First-principles data

Task: estimate the HSE12s result for a (0001)-oriented film of CrAl3 (about 9 Å thick, with Ga for the outermost Al).
Answer: theoretical band gap 0.00 eV

Q: What does GGA-PBEsol give for Fe5Ni(010) in No. 12 (3.6 Å film) (remark: not the ground state)?
A: The density of states within about 0.2 eV of the Fermi level is 1.053 states/eV per atom, the spin polarisation near the Fermi level is -59.92 % and the largest spin moment on one atom is 2.822 μB.

Task: estimate the HSE result for In3Ga3N3PAs2 in No. 1 (remark: doubtful: it includes the strain energy of another functional's geometry).
Answer: energy of formation 0.02 eV per atom

Q: What does r2SCAN+SOC give for titanium replacing hafnium (Ti_{Hf}) in HfCu4Zn in No. 216 (1 in 4)?
A: The density of states within about 0.4 eV of the Fermi level is 0.327 states/eV per atom.

Q: What does HSE12s give for Rb2KOCl(110) in No. 63 (7.9 Å film)?
A: The electron affinity is 0.84 eV.

Task: estimate the r²SCAN result for the (11-20) surface of CaPtZn2 in R3m (8.7 Å film).
Answer: density of states within about 0.2 eV of the Fermi level 0.477 states/eV per atom

Q: What does HSE06+D3 give for a 2D slab of Mg2Ga2S2Se3 in No. 164 (1 layer)?
A: The ionization potential is 5.38 eV.

Task: estimate the r²SCAN result for Ge5SnSiC in Cm.
Answer: density 5.265 g/cm³, mean distance to the nearest neighbour 2.221 Å, mean distance from Si to its nearest neighbour 1.998 Å and mean distance from Sn to its nearest neighbour 2.270 Å

Task: estimate the PBEsol+SOC result for triiron aluminide(0001) in No. 194 (10.3 Å film).
Answer: work function 4.89 eV

Task: estimate the r²SCAN result for Co7RhZn4B4 in No. 1.
Answer: density 8.443 g/cm³, mean distance to the nearest neighbour 2.092 Å, lattice constant a 5.397 Å, lattice constant b 5.777 Å, lattice constant c 5.966 Å and mean distance from Rh to its 3 nearest neighbours 2.100 Å

Task: estimate the SevenNet-0 (machine-learned potential) result for a neutral Ag vacancy (site 1 of 4) in Ag9Zn2Al in P4/mmm (24-atom cell, from the pure elements).
Answer: defect formation energy 0.54 eV

Q: What does RS-DDH give for rock-salt magnesium selenide in No. 225?
A: The theoretical widest gap near the Fermi level is 2.752 eV and the theoretical gap between filled and empty levels is 2.752 eV.
Experimentally, MgSe (zinc blende, F-43m) has a band gap of 4.05 eV (300 K).

Task: estimate the BLYP result for the neutral tin self-interstitial (Sn_{i}) in Cs2SnHgBr6 in No. 225 (40-atom cell) (remark: doubtful: the moment doesn't fit the electron count, so bands are partly filled on this k-mesh).
Answer: net spin moment of the cell 1 μB and largest spin moment on one atom 0.333 μB

Q: What does HISS give for magnesium replacing palladium (Mg_{Pd}) in beta-PdCu (1 in 16)?
A: The density of states within about 0.4 eV of the Fermi level is 0.184 states/eV per atom.

Q: What does GGA-PBEsol give for Pb2MgF6 in No. 69?
A: The theoretical band gap is 4.60 eV.

Task: estimate the BEEF-vdW result for a (110) film of Zr2FeIn (about 9 Å thick (on the ordered crystal's own axes)).
Answer: net moment 0.07 μB per atom

Q: What does HSE12s give for cadmium replacing copper (Cd_{Cu}) in copper germanium telluride in No. 44 (25% Cd)?
A: The density of states within about 0.4 eV of the Fermi level is 0.107 states/eV per atom.

Q: What does EAM (force field) give for CoAg2Cu3 in P-3m1 (remark: without LO-TO splitting)?
A: The top optical phonon is 266 cm⁻¹.

Task: estimate the rVV10 result for a 2D slab of zinc indium selenide in No. 156 (1 layer).
Answer: theoretical band gap 0.00 eV
In experiments on bulk ZnIn2Se4 (defect chalcopyrite, I-4), the band gap is 1.82 eV (photoelectric).

Q: What does GGA-PBEsol give for V8Pt(101) in No. 139 (8.6 Å film)?
A: The density of states within about 0.2 eV of the Fermi level is 1.213 states/eV per atom.

Task: estimate the vdW-DF2 result for a neutral hydrogen interstitial (H_{i}) in SrW4O12 in No. 229 (34-atom cell, from the pure elements) (remark: doubtful: it includes the strain energy of another functional's geometry).
Answer: defect formation energy 3.02 eV

Q: What does r²SCAN give for Mg2HgSe3 in No. 9?
A: The lattice constant a is 7.369 Å, the lattice constant b is 12.76 Å and the lattice constant c is 7.391 Å.

Q: What does GGA-PBEsol give for a neutral missing iridium atom (v_{Ir}) (site 1 of 3) in K3Ir2O6 in No. 148 (44-atom cell, from the pure elements) (remark: doubtful: the cells may be in different spin or electronic states, so their differences needn't come from the stated change)?
A: The defect formation energy is 2.27 eV.

Task: estimate the PET-MAD-S 1.6 (machine-learned potential) result for KLiHgF6(11-20) in No. 149 (8.1 Å film).
Answer: surface energy 0.38 J/m²

Task: estimate the r²SCAN result for hexalithium uranate in No. 166.
Answer: volume 11.4 Å³ per atom
Experiment gives it a volume of 11.35 Å³/atom (diffraction).

Q: What does r2SCAN+D3(BJ) give for phosphorus replacing selenium (P_{Se}) (next to 3 Cu and 1 Ta) in Cu6TaNbSe8 in No. 119 (1 in 16) (remark: doubtful: it includes the strain energy of another functional's geometry)?
A: The substitution energy is 1.56 eV.

Task: estimate the AM05 result for silicon replacing tin (Si_{Sn}) (next to 4 Ge) in ordered Sn0.5Ge0.5 in No. 166 (1 in 16) (remark: doubtful: it includes the strain energy of another functional's geometry).
Answer: substitution energy 0.28 eV

Q: What does r²SCAN give for RbKAg2Te2 in No. 164?
A: The hole mass (harmonic mean over directions) is 0.184 m_e.

Task: estimate the HSE result for Ba2Sr2Zn in No. 139.
Answer: energy of formation -0.07 eV per atom

Q: What does vdW-DF-C09 give for a neutral nitrogen interstitial (N_{i}) in Y5Si3 in No. 140 (32-atom cell)?
A: The density of states within about 0.4 eV of the Fermi level is 0.980 states/eV per atom.

Q: What does GGA-PBEsol give for a neutral missing titanium atom (v_{Ti}) in iron dititanate in No. 2 (32-atom cell, from the pure elements) (remark: doubtful: two programs disagree under PBEsol)?
A: The defect formation energy is 6.16 eV.

Task: estimate the GGA-PBEsol result for CaAg2Al2 in No. 129.
Answer: theoretical band gap 0.00 eV